Simulation summary

delafossite CuGaO2 [R-3m] by PBEsol+D3(BJ) -> calculated width of the largest electronic gap close to EF 0.857 eV, calculated highest occupied to lowest unoccupied eigenvalue gap 0.857 eV; vs expt.: band gap = 2.55 eV (powder, optical absorption)
ilmenite-type ZnGeO3 by DFT-LDA -> calculated width of the largest electronic gap close to EF 2.544 eV, calculated highest occupied to lowest unoccupied eigenvalue gap 2.544 eV
Rb4CaBr6 [R-3c], neutral Ca vacancy, 44-atom cell by GGA-PBEsol -> calculated width of the largest electronic gap close to EF 4.133 eV, calculated highest occupied to lowest unoccupied eigenvalue gap 0.000 eV
Ge4SSe3 [P2_1], point defect Sb_Ge (site 4 of 4), sublattice concentration 1/16 by HSE06 hybrid DFT (remark: doubtful: the k-mesh, or the interpolation on it, may be too coarse) -> calculated width of the largest electronic gap close to EF 1.157 eV; vs expt.: GeS0.25Se0.75 (alloy, Pnma): band gap = 1.27 eV (nanostructure, diffuse reflectance)
montroydite (HgO) [Pnma], point defect Mn_Hg, sublattice concentration 1/16 by HSE06 hybrid DFT (remark: doubtful: the moment doesn't fit the electron count, so bands are partly filled on this k-mesh) -> calculated width of the largest electronic gap close to EF 1.645 eV, calculated highest occupied to lowest unoccupied eigenvalue gap 0.000 eV, net μ_spin per cell 4 μ_B, maximum site-projected spin moment 3.472 μ_B; vs expt.: undoped HgO (Pnma): band gap = 2.2 eV (at an unstated temperature)
CrGa2AlO6 [R3] by MS0 -> calculated width of the largest electronic gap close to EF 3.294 eV, calculated highest occupied to lowest unoccupied eigenvalue gap 3.294 eV
Ca2SnO4 [Pbam], point defect Zn_Ca, sublattice concentration 1/8 by B3LYP -> calculated width of the largest electronic gap close to EF 4.520 eV, calculated highest occupied to lowest unoccupied eigenvalue gap 4.520 eV; vs expt.: undoped Ca2SnO4 (Pbam): band gap = 5.05 eV
Cs2NaMnH6 [P-3m1] by N12-SX (remark: doubtful) -> calculated width of the largest electronic gap close to EF 2.927 eV